LiEuPS4 (I41/acd): theory against experiment

Volume. Calculations give 23.33 Å³/atom with r²SCAN. In the lab it is 23.47 Å³/atom (diffraction).